First-principles data

Task: estimate the DFT (LDA) result for a neutral O interstitial in NiAg8 (I4/mmm) (27-atom cell, from the pure elements) (remark: doubtful: it includes the strain energy of another functional's geometry).
Answer: formation energy E_f -0.66 eV

Task: estimate the HSE06+D3(BJ) result for substitutional Br on the Cl site (Br_Cl) in monoclinic ZrICl (No. 12) (with 8.33% bromine).
Answer: calculated largest gap near E_F 1.082 eV and calculated E_gap (HOMO-LUMO) 1.082 eV

Q: What does vdW-DF3-opt1 give for the (100) facet of tetragonal intermetallic Rh₂ZnIn₂ (No. 127) (d_slab = 13.0 Å)?
A: The N(E) within ~0.2 eV of E_F is 0.486 states/eV per atom.

Task: estimate the MACE-MPA-0 (machine-learned potential) result for orthorhombic intermetallic TaVNi₆ (No. 25).
Answer: V/N 11.8 A^3/atom

Q: What does MACE-MPA-0 (machine-learned potential) give for substitutional S on the Te site (S_Te) in tetragonal CrPd₅Te (chromium palladium telluride) (No. 123) (1 in every 4 substituted) (remark: not the ground state)?
A: The energy of substitution is 0.83 eV.

Task: estimate the DFT (r2SCAN) result for tetragonal Sn₄SeS₄ (No. 87).
Answer: E_f -0.39 eV/atom

Task: estimate the r²SCAN+D3(BJ)-ATM result for tetragonal intermetallic Y₃ScAl₄ (No. 123).
Answer: N(E) within ~0.2 eV of E_F 0.333 states/eV per atom

Task: estimate the vdW-DF3-opt2 result for Sc2HfPd3Ge3 (Amm2).
Answer: N(E) within ~0.2 eV of E_F 0.633 states/eV per atom

Q: What does DFT (PBEsol) give for the (101) facet of tetragonal intermetallic Pt₄AgCu₅ (No. 123) (d_slab = 8.1 Å)?
A: The work function φ is 4.98 eV.

Q: What does hybrid DFT (HSE06) give for substitutional Co on the Nb site (Co_Nb) in triclinic Nb₂O₅ (niobium oxide) (No. 2) (1 in every 8 substituted) (remark: doubtful)?
A: The calculated largest gap near E_F is 1.374 eV.
Experiment gives undoped Nb2O5 (Pbam) a band gap of 3.35 eV (powder, diffuse reflectance).

Q: What does DFT (LDA) give for substitutional Pb on the Ge site (Pb_Ge) in tetragonal Sn₄GeSe₅ (No. 79) (1 in every 4 substituted)?
A: The calculated largest gap near E_F is 0.488 eV and the calculated E_gap (HOMO-LUMO) is 0.488 eV.

Q: What does hybrid DFT (HSE06) give for neutral antisite Cu on the Pt sublattice (Cu_Pt) in orthorhombic intermetallic Pt₂Cu₃Zn₃ (No. 47) (cell size N_atoms = 32)?
A: The N(E) within ~0.4 eV of E_F is 0.260 states/eV per atom.

Task: estimate the DFT (PBEsol) result for substitutional Nb on the vanadium site (Nb_V) in wolframite-type InVO₄ (No. 13) (1 in every 4 substituted).
Answer: energy of substitution -1.43 eV

Task: estimate the DFT (PBEsol) result for substitutional F on the S site (F_S) (next to 1 Mg, 1 Sc and 2 Ti) in orthorhombic MgScTiS₄ (magnesium scandium titanium sulfide) (No. 74) (with 6.25% fluorine).
Answer: N(E) within ~0.4 eV of E_F 0.414 states/eV per atom, spin polarization P close to the Fermi level 16.49 %, net spin magnetic moment per cell 2.763 μB and largest atomic spin magnetic moment 0.601 μB

Q: What does DFT (PBEsol) give for the neutral Rh vacancy (V_Rh) in trigonal intermetallic IrRhPd (No. 164) (relative to the pure elements, supercell of 54 atoms) (remark: doubtful)?
A: The formation energy E_f is 2.03 eV.

Q: What does PET-OMAD-S (machine-learned potential) give for monoclinic In₅BAs₆ (No. 6)?
A: The V/N is 25.4 A^3/atom.